Calculations on the (11-20) surface of IrPd5 [P-6m2] (5.5 Å film) with r2SCAN yield a surface energy γ of 1.90 J/m2.

Calculations on Pt substituting for Cd in Cu2CdSiS4 [Pmn21] (1 in 4) with PET-OMAD-S (machine-learned potential) yield a substitution energy E_sub of 1.96 eV.

With r2SCAN, we obtain for monoclinic GaAl2PSb2 [Cm, monoclinic] (remark: doubtful) a hole eff. mass (directional harmonic avg.) of 0.203 m_e.

Calculations on orthorhombic Y4CoNi2Ga [Pmm2, orthorhombic] with PET-OMat-S (machine-learned potential) yield a formation enthalpy of -0.41 eV per atom.

Calculations on cubic HoAu2In(110) surface [Fm-3m, cubic] (d_slab = 4.9 Å) with WC (remark: doubtful: it includes the strain energy of another functional's geometry) yield a surface energy γ of 1.22 J/m2.

Calculations on Zn2Sn2GeO8 [C2/m] with PBEsol yield a unit-cell parameter a of 11.12 Å, a unit-cell parameter b of 3.129 Å, a unit-cell parameter c of 10.42 Å, a volumetric mass density of 5.562 g cm⁻³, a mean nearest-neighbour distance of 1.946 Å and a conventional-cell β of 110.5 °.

With r2SCAN+rVV10, we obtain for V substituting for W in W2C [Pbcn] (1 in 16) a substitution energy E_sub of -1.16 eV.

Calculations on monoclinic La2AgF8 [C2/m, monoclinic] with MS1 yield a density of states within about 0.4 eV of the Fermi energy of 0.248 states/eV per atom.

Calculations on a neutral titanium vacancy in tetragonal TiPd3 [I4/mmm, tetragonal] (calculated in a cell of 32 atoms) with r2SCAN yield an average displacement of first-nearest-neighbor atoms away from the defect site of 0.002 Å and a largest host-atom relaxation distance of 0.015 Å.

With r2SCAN, we obtain for orthorhombic TaNbNi2Si2 [Pmn21, orthorhombic] a V/N of 13.3 A^3/atom.

Calculations on rhombohedral CaTi4O8 [R-3m, rhombohedral] with r2SCAN yield a density of states within about 0.4 eV of the Fermi energy of 0.530 states/eV per atom.

Calculations on AgCdGaSe3 [Cc] with r2SCAN (remark: doubtful) yield a hole eff. mass (directional harmonic avg.) of 0.808 m_e.

With HSE12, we obtain for a (010) film of Au6Ag5Sn (about 9 Å thick ({11-20} on the underlying hexagonal axes), with Cu for the outermost Ag) a vacuum work function of 4.53 eV.

Calculations on trigonal Ga4NP3(11-20) surface [P3m1, trigonal] (d_slab = 3.7 Å) with HSE06 yield a valence band maximum below the vacuum level of 6.29 eV.

Calculations on a (0001) film of RuIr2Co2 (about 10 Å thick (on the ordered crystal's own axes), with Ag for the outermost Ir) with r2SCAN yield a density of states within about 0.2 eV of the Fermi energy of 0.984 states/eV per atom, a spin polarization around the Fermi energy of -20.60 % and a maximum spin magnetic moment on a single atom of 1.919 μB.

With WC, we obtain for tetragonal BaLa2Zn3 [P4/mmm, tetragonal] a density of states within about 0.4 eV of the Fermi energy of 0.870 states/eV per atom.

Calculations on a substitutional palladium impurity at the aluminum site in MgAl2O4 spinel (1 out of 16) with BLYP yield a total spin magnetic moment of the cell of 1 μB and a maximum spin magnetic moment on a single atom of 0.532 μB.

With HSE06+D3, we obtain for a sheet of InAt3 [C2/m] (1 layer) a mean nearest-neighbour distance of 3.018 Å, a thickness t measured between outermost atomic centres of 3.519 Å and a unit-cell parameter a of 7.519 Å.

With r2SCAN, we obtain for a (100) thin film of MnCo4Ni4 (roughly 11 angstroms thick, using the ordered phase's crystallographic axes) a density of states within about 0.2 eV of the Fermi energy of 0.898 states/eV per atom, a spin polarization around the Fermi energy of -74.24 % and a maximum spin magnetic moment on a single atom of 3.567 μB.

Calculations on monoclinic K2Li2RhO4 [C2/m, monoclinic] with HSE06 yield a calculated energy gap between occupied and unoccupied states of 1.163 eV and a maximum spin magnetic moment on a single atom of 0.638 μB.

With MACE-MPA-0 (machine-learned potential), we obtain for perovskite SmRhO3 a V/N of 12.3 A^3/atom. Experiment gives it a volume of 11.81 Å³/atom (294 K, diffraction).

With PBEsol, we obtain for a substitutional zinc impurity at the molybdenum site in rhombohedral MoAl5 [R-3c, rhombohedral] (doped with 25% zinc) a density of states within about 0.4 eV of the Fermi energy of 0.370 states/eV per atom.

Calculations on a substitutional mercury impurity at the aluminum site (site 2 of 3) in monoclinic GaAlP2 [C2, monoclinic] (1 out of 9) with r2SCAN yield a substitution energy E_sub of 2.70 eV.

With LDA, we obtain for a neutral iodine vacancy in tetragonal Cs2TeI4 [I4/mmm, tetragonal] (28-atom supercell, referenced to the pure elements) (remark: doubtful: it includes the strain energy of another functional's geometry) an E_form of 2.13 eV.